{"compound": "diamond-cubic germanium (111) surface", "system": "13.1 Å film with H-terminated surfaces", "method": "WC", "IP [eV]": 4.37}
{"compound": "Pt-Pd-Zn compound PtPdZn2", "space_group": "Cmcm", "system": "(001) facet, film 8.1 angstroms in thickness", "method": "PBEsol", "average nearest-neighbor distance [angstrom]": 2.604, "film thickness (nucleus to nucleus) [angstrom]": 6.198, "shortest interatomic distance [angstrom]": 2.583}
{"compound": "wurtzite cadmium telluride (10-10) surface", "space_group": "P6_3mc", "system": "film 4.0 angstroms in thickness", "method": "PBE0@PBE", "computed minimum direct band gap [eV]": 3.155, "experiment": "CdTe (wurtzite, P63mc): band gap 1.53 eV (nanostructure, micro-photoluminescence)"}
{"compound": "cadmium zinc selenide (Cd3ZnSe4)", "space_group": "Cm", "system": "(010) facet, film 6.3 angstroms in thickness", "method": "HSE06@PBE", "computed electronic band gap [eV]": 2.69}
{"compound": "SrAg4AsSb", "space_group": "R3m", "system": "neutral As on the Sb site (As_Sb), 28 atoms per supercell", "method": "r²SCAN", "average outward relaxation of the first-neighbor shell around the defect [angstrom]": -0.187, "greatest distance moved by any host atom [angstrom]": 0.281}
{"compound": "Ta2Mo2AsP3 (010) surface", "space_group": "Cm", "system": "film 8.3 angstroms in thickness", "method": "rev-vdW-DF2", "workfunction [eV]": 4.88}
{"compound": "Pd-Ni compound PdNi", "space_group": "R-3m", "system": "(10-10) facet, film 4.7 angstroms in thickness", "method": "PBE", "electronic DOS in a window of about ±0.2 eV centered on the Fermi energy [states/eV per atom]": 1.696, "spin polarisation near the Fermi level [%]": -75.53, "largest on-site spin moment [Bohr magnetons]": 0.910}
{"compound": "Ba4Pd8P3NSb4", "space_group": "I4mm", "method": "PBEsol", "density ρ [g/cc]": 7.503, "average nearest-neighbor distance [angstrom]": 2.592, "lattice parameter along the a axis [angstrom]": 8.586, "c-axis lattice parameter [angstrom]": 11.98, "mean bond length at the P site for 5-fold coordination [angstrom]": 2.478, "mean bond length at the N site for 5-fold coordination [angstrom]": 2.254}
{"compound": "SbAsS3", "space_group": "Pmn2_1", "method": "LDA", "electron effective mass [m₀]": 0.38}
{"compound": "nickel indium antimonide (Ni3In2Sb2)", "space_group": "Cm", "system": "(010) facet, film 6.1 angstroms in thickness", "method": "LDA", "remark": "doubtful: it includes the strain energy of another functional's geometry", "surface energy [J m-2]": 1.27}
{"compound": "Zn3Al2S6", "space_group": "R3", "method": "PBEsol", "lattice parameter along the a axis [angstrom]": 6.506, "c-axis lattice parameter [angstrom]": 18.22}
{"compound": "W2Se3Te", "space_group": "C2/m", "system": "two-dimensional (2D) nanosheet, layer count 1", "method": "PBE", "remark": "doubtful", "IP [eV]": 4.73}
{"compound": "Ti-Pt-Cu-Al compound TiPtCuAl3", "space_group": "Amm2", "method": "PBEsol", "average volume per atom [Å^3/atom]": 14.4}
{"compound": "CdZn3O4", "space_group": "P3m1", "system": "(11-20) surface, 6.6 Å film", "method": "r²SCAN", "IP [eV]": 6.11}
{"compound": "TaMoS3Se", "space_group": "P3m1", "system": "neutral Mo monovacancy (V_Mo), pure-element reservoirs, 24-atom supercell", "method": "SevenNet-0 (machine-learned potential)", "remark": "doubtful: it includes the strain energy of another functional's geometry", "E_f [eV]": 5.36}
{"compound": "tungsten tantalum telluride (WTaTe4)", "space_group": "P-6m2", "system": "Fe substitutional on Ta (Fe_Ta), 1/4 substitution", "method": "LDA", "remark": "doubtful", "electronic DOS in a window of about ±0.4 eV centered on the Fermi energy [states/eV per atom]": 0.233}